Simulation summary

| Crystal | Space group | Case | Functional | Remark | Result | experiment |
|---|---|---|---|---|---|---|
| Mn2NCl | No. 166 | - | r²SCAN | not the ground state | electronic density of states near the Fermi level (within about 0.2 eV) 0.312 states/eV per atom; average Fermi velocity 2.722 10⁵ m/s; electron spin polarization in an energy window around E_F -15.36 %; highest spin moment of any atom 4.103 μ_B | - |
| Cd4S2SeTe | No. 25 | at 1.5 GPa | r²SCAN+rVV10 | - | calculated energy band gap 0.00 eV | - |
| Sb2Te3 | R-3m | - | LDA | - | mean atomic volume 31.4 Å³/atom | volume 31.24 Å³/atom (diffraction) |
| RuCo2NiSi8 | No. 160 | +2% biaxial strain in the (10-10) plane | GGA-PBE | - | mean atomic volume 13.8 Å³/atom | - |
| Na3LiAl4O8 | No. 5 | - | GGA-PBEsol | - | E_form -2.65 eV atom⁻¹ | - |
| Bi2RuFeO6 | R3 | - | PET-OMat-S (machine-learned potential) | - | mean atomic volume 13.2 Å³/atom | - |
| Zr3Sc5Si8 | No. 5 | - | GGA-PBE | - | volumetric mass density 4.176 g/cm^3; mean nearest-neighbor separation 2.603 Å; lattice constant a 8.390 Å; unit-cell edge length b 9.928 Å; unit cell dimension c 7.797 Å; ∠(a, c) of the conventional cell 117.7 ° | - |
| Ta2Nb2Si3Ge | No. 6 | +1.5% biaxial strain in the (001) plane, other dimensions held | PET-OMat-S (machine-learned potential) | - | strain-induced change in total energy 7.104 meV/atom; half-trace of the in-plane stress tensor (compression negative) 4.483 GPa | - |
| W2Mo2S7Se | No. 6 | -1% uniaxial strain along [010] | HSE06@PBE | - | calculated minimum vertical band gap 1.798 eV | - |
| Y2O2Se | No. 139 | - | MACE-MPA-0 (machine-learned potential) | - | E_form -3.14 eV atom⁻¹ | - |
| AgZr2 | I4/mmm | on the lattice of CuZr2 | PET-OMat-S (machine-learned potential) | - | lowest optical-branch frequency at the BZ center (negative for an imaginary mode) 139.7 1/cm | - |
| NiSi2 | Fm-3m | -1.5% uniaxial strain along [001] | r²SCAN | - | lowest optical-branch frequency at the BZ center (negative for an imaginary mode) 319.8 1/cm | - |
| VSe2 | No. 164 | on the lattice of HfSe2 | LDA | without LO-TO splitting | highest-frequency Γ mode without LO–TO splitting 245 1/cm | - |
| cubic WO3 | - | +1.6% biaxial strain in the (110) plane, other dimensions held | GW (G0W0@PBE) | - | calculated minimum vertical band gap 2.170 eV | unstrained WO3 (P21/c): smallest direct gap 3.5 eV (direct optical gap, photoelectrochemical) |
| HfVNi2 | No. 123 | - | GGA-PBEsol | - | mean atomic volume 13.6 Å³/atom | - |
| Sn6P3I2Cl | C2/m | at 0.5 GPa | HSEsol | - | calculated energy band gap 0.00 eV | - |